Computed values

sinoite (disilicon dinitride oxide) by revPBE → lattice constant a 9.001 Å, lattice constant b 5.573 Å, lattice constant c 4.919 Å; vs experiment: a = 8.843, b = 5.473, c = 4.835 Å (diffraction, on the paper's own axes)
AuCd-type PtMo by r2SCAN+D4 → lattice constant a 4.467 Å, lattice constant b 2.723 Å, lattice constant c 4.939 Å; vs experiment: a = 4.475, b = 2.729, c = 4.914 Å (on the paper's own axes)
Ni2TiIn (Fm-3m) by r2SCAN → lattice constant a 6.067 Å; vs experiment: a = 6.098 Å (X-ray diffraction)
scheelite-type CaMoO4 (I41/a) by PBEsol → lattice constant a 5.204 Å, lattice constant c 11.304 Å; vs experiment: a = 5.226, c = 11.43 Å (scheelite, 298 K, X-ray diffraction)
hcp Hf (P63/mmc) by PBE+D3 → lattice constant a 3.170 Å, lattice constant c 5.018 Å; vs experiment: a = 3.195 Å
TlCr5Se8 (C2/m) by r2SCAN → lattice constant a 18.945 Å, lattice constant c 9.095 Å, cell angle β 105.33 degrees; vs experiment: a = 18.699, b = 3.594, c = 8.942 Å (diffraction, on the paper's own axes)
Hg2SO4 (P2/c) by AM05 → lattice constant a 6.221 Å, lattice constant b 4.662 Å, lattice constant c 8.590 Å, cell angle β 92.61 degrees; vs experiment: a = 6.28, b = 4.427, c = 8.367 Å (X-ray diffraction, on the paper's own axes)
MnP-type NiSi (Pnma) by rev-vdW-DF2 → lattice constant a 5.168 Å, lattice constant b 3.356 Å, lattice constant c 5.592 Å; vs experiment: a = 5.175, b = 3.332, c = 5.609 Å (diffraction, on the paper's own axes)
cubic strontium titanate by rev-vdW-DF2 → lattice constant a 3.913 Å; vs experiment: a = 3.905 Å (cubic perovskite, bulk)
In2Ba2Se5 (Pbca) by HSE06+D3 → lattice constant a 12.082 Å, lattice constant b 13.491 Å, lattice constant c 12.966 Å; vs experiment: a = 12.225, b = 13.657, c = 13.182 Å (diffraction, on the paper's own axes)
Be2SiO4 (R-3) by BLYP → lattice constant a 12.632 Å, lattice constant c 8.363 Å; vs experiment: a = 12.472, c = 8.252 Å (phenacite, 298 K, X-ray diffraction)
Li2SiO3 (lithium metasilicate) (Cmc2_1) by r2SCANh → lattice constant a 9.334 Å, lattice constant b 5.351 Å, lattice constant c 4.651 Å; vs experiment: a = 9.394, b = 5.404, c = 4.649 Å (298 K, diffraction, on the paper's own axes)
Ga3CuK2Se6 (C2/c) by PBE0 → lattice constant a 11.090 Å, lattice constant b 11.132 Å, lattice constant c 20.951 Å, cell angle β 97.68 degrees
empressite (AgTe) by PBEsol → lattice constant a 19.543 Å, lattice constant b 8.862 Å, lattice constant c 4.642 Å; vs experiment: a = 20.1, b = 8.882, c = 4.614 Å (diffraction, on the paper's own axes)
1T-VSe2 (P-3m1) by OFR2 → lattice constant a 3.338 Å, lattice constant c 6.131 Å; vs experiment: a = 3.358, c = 6.101 Å (1T polytype, 300 K, powder X-ray diffraction)
LiBO2 (P21/c) by BEEF-vdW → lattice constant a 5.687 Å, lattice constant b 4.403 Å, lattice constant c 6.703 Å, cell angle β 109.35 degrees; vs experiment: a = 5.853, b = 4.346 Å (monoclinic, infinite BO2 chains, single crystal, P2_1/c setting, single-crystal XRD, on the paper's own axes)
Fe2P-type palladium silicide by OFR2 → lattice constant a 6.436 Å, lattice constant c 3.504 Å; vs experiment: a = 6.493 Å (Fe2P type)
ICl (iodine monochloride) (P2_1/c) by r2SCAN → lattice constant a 12.528 Å, lattice constant b 4.435 Å, lattice constant c 11.821 Å, cell angle β 114.58 degrees
heazlewoodite (nickel subsulfide) by vdW-DF3-opt2 → lattice constant a 5.694 Å, lattice constant c 7.054 Å; vs experiment: a = 5.738, c = 7.126 Å (X-ray powder diffraction)
CdDyCsSe3 (Cmcm) by r2SCAN → lattice constant a 4.271 Å, lattice constant b 16.122 Å, lattice constant c 11.143 Å; vs experiment: a = 4.242, b = 15.827, c = 11.083 Å (153 K, diffraction, on the paper's own axes)
LiNb3O8 (lithium triniobate) (P2_1/c) by HSE06 → lattice constant a 7.485 Å, lattice constant b 5.016 Å, lattice constant c 15.319 Å, cell angle β 107.23 degrees; vs experiment: a = 7.456 Å (powder X-ray diffraction, on the paper's own axes)
Dy2S3 (dysprosium(III) sulfide) (Pnma) by r2SCAN0 → lattice constant a 7.288 Å, lattice constant b 3.870 Å, lattice constant c 15.128 Å; vs experiment: a = 7.284, b = 3.881, c = 15.143 Å (diffraction, on the paper's own axes)
TiFe (Pm-3m) by r2SCAN → lattice constant a 2.938 Å; vs experiment: a = 2.978 Å (B2 (CsCl type), composition approximately 50 at.% Fe)
chalcopyrite zinc tin arsenide by B3LYP → lattice constant a 5.980 Å, lattice constant c 11.973 Å; vs experiment: a = 5.851, c = 11.704 Å (chalcopyrite, 298 K)